HISS run on Ag3Te2 in #164 finished: density of states within about 0.2 eV of the Fermi level = 0.376 states/eV per atom
HISS run on Y2InGaSe in #8 finished: calculated band gap = 0.00 eV
r2SCAN+SOC run on SrCuIn2Ge in #107 finished: formation energy = -0.42 eV/atom
PBEsol run on HfTiMnRh in #99 finished: formation energy = -0.59 eV/atom
HSE12+SOC run on CdAl2 in #225 finished: volume = 21.2 Å³/atom
rev-vdW-DF2 run on ZnSbSe in Pmn21 finished: formation energy = -0.15 eV/atom
mBEEF run on SrYAgSe3 in C2/m finished: electron effective mass = 0.45 m_e
HSE06 run on luzonite-type InGa3P4 finished: volume = 21.6 Å³/atom
HSE06 run on ZrTiTa2Mo6 in Amm2, -1.5% biaxial strain in the (001) plane finished: calculated band gap = 0.00 eV
r²SCAN run on SrMg3S4 in #123 finished: density = 2.913 g/cm³, mean distance to the nearest neighbour = 2.575 Å, lattice constant a = 3.917 Å, lattice constant c = 10.73 Å, mean distance from the Mg site to its 6 nearest neighbours = 2.719 Å
MACE-MPA-0 (machine-learned potential) run on Rb2TlNO4 in Imm2 (remark: without LO-TO splitting) finished: highest zone-center phonon = 870 cm-1
AM05 run on AgMgRhH6 in F-43m finished: volume = 8.3 Å³/atom
PBEsol run on Ba3HfSn2O9 in #164 finished: formation energy = -2.70 eV/atom
MACE-MPA-0 (machine-learned potential) run on K3ClI2 in P-3m1 finished: elastic constant C44 = 8.93 GPa, Poisson's ratio (Hill average) = 0.277, longitudinal speed of sound in a polycrystal = 2.832 km/s, transverse speed of sound in a polycrystal = 1.573 km/s, elastic Debye temperature = 151.1 K
LDA run on AgCd2AlTe4 in #121, +3% biaxial strain parallel to (001) finished: lowest optical phonon at the zone centre (negative if imaginary) = 34.99 cm⁻¹
r²SCAN run on KTaO3 in Pm-3m, +3.6% shear strain between [001] and [110] (remark: without LO-TO splitting) finished: highest zone-center phonon = 547 cm-1 [experiment: unstrained KTaO3 (Pm-3m): highest zone-centre phonon = 543 cm⁻¹ (powder, 300 K, infrared reflectivity)]